Computed values

We ran DFT-PBEsol on GeSn8C (Cm) and found that its reflectance R at λ = 589 nm is 47.55 %, its index of refraction n for 589 nm light is 4.240, its extinction coefficient k at 589 nm is 2.208, its index of refraction n for 193 nm light is 0.668 and its extinction coefficient k at 193 nm is 2.062.

When NbRuCoPt intermetallic (Pmmm, no. 47) is calculated with BEEF-vdW, the formation enthalpy is -0.35 eV atom⁻¹.

When Pt2 S3 Se3 Ti1 (P3m1, no. 156) is calculated with vdW-DF-C09, the formation enthalpy is -0.71 eV atom⁻¹.

When Co5Pd2 (Immm) (spins ferromagnetic) is calculated with DFT-PBEsol, the near-Fermi-level density of states (DOS, window half-width ≈ 0.4 eV) is 1.064 states/eV per atom, the spin polarization P close to the Fermi level is -62.91 % and the max. atomic spin moment ms is 1.788 μB.

We ran SevenNet-0 (machine-learned potential) on Na1 O6 Sb1 Sc2 (R3, no. 146) and found that its elastic stiffness constant C44 is 50.98 GPa, its Poisson's ratio νH in the Hill approximation is 0.301, its aggregate compressional wave velocity VP is 6.632 km s⁻¹, its polycrystalline transverse sound velocity is 3.537 km s⁻¹ and its Debye temperature (elastic) is 506.4 K.

We ran PET-MAD-S 1.6+D3(BJ) (machine-learned potential) on C48H20I4 (P-1, no. 2) (remark: without LO-TO splitting) and found that its maximum zone-center phonon frequency (no LO-TO splitting) is 3226 cm^-1.

We ran HSE06@PBE on Cs1 F3 Ge1 (R3c, no. 161) and found that its computed electronic band gap is 5.42 eV.

We ran rev-vdW-DF2 on TaMo2W3Al2 (C2) (-0.5% biaxial strain in the (001) plane) and found that its near-Fermi-level density of states (DOS, window half-width ≈ 0.2 eV) is 0.307 states/eV per atom.

When rubidium potassium silver arsenide (RbKAgAs) (P21/m, no. 11) is calculated with DFT-HSE06, the crystal density is 3.978 g/cm³, the mean nearest-neighbour (NN) spacing is 3.014 angstrom, the lattice parameter a is 6.422 angstrom, the lattice constant b is 6.174 angstrom, the unit cell dimension c is 6.680 angstrom and the β (conventional cell) is 104.4 °.

When Au5Zn intermetallic (P-62m, no. 189) is calculated with PET-OMat-S (machine-learned potential), the volume per atom is 17.5 Å³/atom.

We ran r2SCAN+SOC on Co2B (P63/mmc) (on the lattice of Pt2B) and found that its net spin moment is 0.93 μ_B/atom. When unstrained Co2B (I4/mcm) is measured, the saturation moment per atom is 0.5222 μB (single crystal, easy-axis spontaneous magnetization from Arrott-Belov plots).

When Ge1 Lu1 Ru2 Si1 (I4mm, no. 107) is calculated with DFT-PBEsol, the crystal density is 9.661 g/cm³, the mean nearest-neighbour (NN) spacing is 2.509 angstrom, the lattice parameter a is 4.147 angstrom, the unit cell dimension c is 9.551 angstrom and the ⟨dNN⟩ (Lu site, 18-fold coordination) is 3.213 angstrom.

When CaZn3O4 (Cm) is calculated with DFT-PBEsol (remark: without LO-TO splitting), the maximum zone-center phonon frequency (no LO-TO splitting) is 536 cm^-1.

We ran CHGNet 0.3.0 (machine-learned potential) on Ta6CrMo5 intermetallic (Immm, no. 71) and found that its volume per atom is 16.5 Å³/atom.

When ZrVFe3Co intermetallic (R3m, no. 160) (lattice parameters set to ZrNbFe3Co values) is calculated with DFT-PBEsol (remark: doubtful), the computed electronic band gap is 0.00 eV.

We ran HSE06+D3 on InGaSSe (R3m) (+1.6% biaxial strain in the (0001) plane) and found that its volume per atom is 26.5 Å³/atom.